DFT results

CuAlAsCl (space group R3m, No. 160); HSE03; computed min. direct gap: 2.084 eV
GaAl2PAs2 (space group P3m1, No. 156), [0001] axis strained by +1.5%, remaining dimensions unchanged; GW (G0W0@PBE); computed min. direct gap: 1.724 eV
Ga6P5As (space group C222, No. 21); SCAN; computed min. direct gap: 1.801 eV
titania (TiO2) (space group I4_1/amd, No. 141), lattice parameters set to HfO2 values; GLLB-SC; computed min. direct gap: 3.962 eV [expt.: unstrained TiO2 (anatase, I41/amd): smallest direct gap 3.5 eV]
aluminium vanadate (AlVO4) (space group P-42_1m, No. 113), under 4 GPa; PBE; computed min. direct gap: 1.088 eV
wurtzite zinc sulphide; HSE06@PBE; computed min. direct gap: 3.474 eV [expt.: band gap 3.91 eV (2H, 2 K, gap at Gamma)]
10H-silicon carbide (space group P3m1, No. 156), +3.6% equibiaxial strain in (0001), other strain components zero; r2SCAN; computed min. direct gap: 3.459 eV [expt.: unstrained SiC (3C, F-43m): smallest direct gap 6.0 eV (298 K)]
lead monoxide (PbO) (space group Pmn2_1, No. 31); LDA; computed min. direct gap: 1.755 eV [expt.: PbO (P4/nmm): smallest direct gap 2.84 eV (300 K, optical absorption)]
aurous sulfide (Au2S) (space group Pn-3m, No. 224); PBE; computed min. direct gap: 1.982 eV
CdZnSSe (space group P3m1, No. 156); HSE06@PBE; computed min. direct gap: 2.288 eV [expt.: Cd0.5Zn0.5S0.5Se0.5 (wurtzite, P63mc): band gap 2.45 eV (film, 300 K, optical transmission)]
WSSe, sheet; HSE06; computed min. direct gap: 2.378 eV
GeSi3 (space group P3m1, No. 156); PBE0; computed min. direct gap: 1.916 eV
defect chalcopyrite mercury thiogallate, ε_[001] = +1%, uniaxial; PBEsol; computed min. direct gap: 1.619 eV [expt.: unstrained HgGa2S4 (thiogallate, I-4): smallest direct gap 2.84 eV (300 K, optical)]
CaAl2HfO6 (space group Imm2, No. 44), under 8 GPa; PBE; computed min. direct gap: 4.193 eV
HgZnSe2 (space group P6_3mc, No. 186); HSE06; computed min. direct gap: 0.810 eV
ScAlN2 (space group P4/mmm, No. 123), under biaxial strain of -1% in the (110) plane; r2SCANh; computed min. direct gap: 1.802 eV
HAlO2, sheet, uniaxial strain of +2.4% in the sheet plane, transverse to the shortest primitive vector, no Poisson relaxation; r2SCAN+D4; computed min. direct gap: 5.168 eV
MgZn2Te3 (space group Cm, No. 8), ε_[100] = +1%, uniaxial; PBEsol; computed min. direct gap: 1.252 eV
bulk Janus 3R-MoSSe, under biaxial strain of -1% in the (0001) plane; PBE; computed min. direct gap: 1.741 eV
open-framework Si (Si24) (space group Cmcm), -2.25% biaxial strain in the (001) plane, other dimensions held; HSE06; computed min. direct gap: 1.069 eV [expt.: unstrained Si (Cmcm): smallest direct gap 1.39 eV (powder, optical absorption edge)]
Bi2InSbTe6, sheet, ε_biax = +0.5% in plane; HSE06; computed min. direct gap: 1.251 eV
AlH3 (space group R-3c); HSEsol; computed min. direct gap: 3.179 eV [expt.: optical gap 3.72 eV (powder, UV-vis diffuse reflectance absorption edge)]
La5AlO9 (space group P3m1, No. 156); HSE06@PBE; computed min. direct gap: 4.263 eV
SnSSe, sheet; HSE06@PBE; computed min. direct gap: 2.080 eV